Computed values

With r²SCAN+rVV10, we obtain for AgV₃Se₆ in No. 162 a D_calc of 5.79 g/cm3, a formation energy with respect to competing phases of 46 meV per atom, a crystal binding energy relative to isolated atoms of 4.16 eV per atom and a Fermi-level density of states of 0.38 per eV per atom.

With r2SCAN, we obtain for CaAgPb in No. 187 a bulk modulus of 48 GPa.

With r2SCAN, we obtain for Hf3Pd4 in R-3 a D_calc of 12.95 g/cm3, a formation energy with respect to competing phases of 16 meV per atom, a crystal binding energy relative to isolated atoms of 5.80 eV per atom and a Fermi-level density of states of 0.54 per eV per atom.

Calculations on Li₂AgF₄ in No. 41 with r2SCAN yield a maximum local magnetic moment of 0.45 μ_B, a μ_0M_s of 0.00 T and an energy gain of the FM state over the most stable alternative spin configuration of -66.6 meV per magnetic atom.

Calculations on ordered K₁.₅Na₀.₅WTcO₆ in No. 166 with r²SCAN+rVV10 yield an atomic volume of 12 Å³/atom.

Calculations on RbMoI6 in P21/m with r²SCAN+rVV10 yield a D_calc of 4.61 g/cm3, a formation energy with respect to competing phases of 52 meV per atom and a crystal binding energy relative to isolated atoms of 2.53 eV per atom.

Calculations on CoGe(BO₃)₂ in No. 148 with PBE+U yield a phonon frequency with the largest IR intensity of 1206 cm-1, an IIR of the most intense line of 5317 km/mol per formula unit, a total integrated infrared absorption intensity per unit volume of 94.30 km/mol per Å³, an IR intensity ratio I_max/ΣI of 62 % and a maximum phonon frequency ω_max at the Gamma point (no NAC) of 1206 cm-1.

With r2SCAN, we obtain for BaHf(BO₃)₂ in No. 148 a D_calc of 5.53 g/cm3, a formation energy with respect to competing phases of -38 meV per atom and a crystal binding energy relative to isolated atoms of 6.99 eV per atom.

With r²SCAN+D4, we obtain for ZrNbTe in P4/nmm a heat of formation of -0.6 eV per atom.

Calculations on LaYO3 in R3c with HSE06 yield a computed electronic band gap of 5.7 eV.

Calculations on BaMgNH in No. 129 (gap: HSE06) with the Bethe-Salpeter equation (on r²SCAN's bands) yield a BSE binding energy of the lowest singlet exciton of 0.319 eV, a splitting between the lowest singlet and the lowest bright exciton of 314 meV and an exciton singlet–triplet splitting of 6.8 meV.

Calculations on alpha-SrCr₂O₄ with r2SCAN yield a heat of formation of -2.7 eV per atom.

Calculations on LuW₄N in No. 139 with r2SCAN yield a net magnetization of 0.0 μB per atom.

Calculations on K₂Zr(PO₄)₂ in No. 164 with r²SCAN+rVV10 yield a net magnetization of 0.0 μB per atom.

Calculations on LaCoSn in No. 62 with PBE yield a maximum local magnetic moment of 0.82 μ_B, a μ_0M_s of 0.00 T, a modulus of the electron spin polarization P(EF) of 0.0 % and an energy gain of the FM state over the most stable alternative spin configuration of -14 meV per magnetic atom.

Calculations on La₃Au₃PbSn₂ in No. 186 with r2SCAN yield a net magnetization of 0.0 μB per atom.

With PBEsol+DMFT at 600 K with a fixed double counting, paramagnetic, we obtain for vanadium dioxide(B) in No. 12 (double counting: fixed, kelvin: 600) a DMFT bandgap Eg in the PM phase of 0.0 eV, a mass enhancement m*/m from DFT+DMFT of 3.6, a DMFT-calculated electronic heat capacity coefficient per f.u. of 31.9 mJ/(mol K²), a DMFT long-time local moment along one axis in the paramagnetic state, maximum over sites of 1.1 μ_B and a largest instantaneous local magnetic moment along one axis from DMFT of 1.75 μ_B. Experiment gives VO2 (C2/m) a band gap of 0.6 eV (give or take 0.1, in a phase that strain holds, at an unstated temperature, by infrared spectroscopy and ellipsometry, on a twinned crystal).

Calculations on Sr2CoTiO6 in Fm-3m with r2SCAN yield an atomic volume of 11 Å³/atom.

With r²SCAN+U, we obtain for RuMoCl6 in R3 a D_calc of 3.41 g/cm3 and a formation energy with respect to competing phases of 11 meV per atom.

Calculations on LiLu₂NbO₆ in No. 31 with HSE06 yield a computed electronic band gap of 5.2 eV.

Calculations on potassium plumbite (K₂PbO₂) in No. 8 with r2SCAN yield an atomic volume of 23 Å³/atom.

With PBE, we obtain for NaHF2 in Pnma (no spin) a D_calc of 1.49 g/cm3 and a crystal binding energy relative to isolated atoms of 3.63 eV per atom. As measured, NaHF2 (R-3m) has a density of 2.14 g/cm³.

With PBEsol, we obtain for CsSbTeO₆ in No. 74 a net magnetization of 0.0 μB per atom.

With r²SCAN+U, we obtain for VWO₅ in No. 85 a maximum local magnetic moment of 0.68 μ_B, a μ_0M_s of 0.00 T and an energy gain of the FM state over the most stable alternative spin configuration of -9 meV per magnetic atom.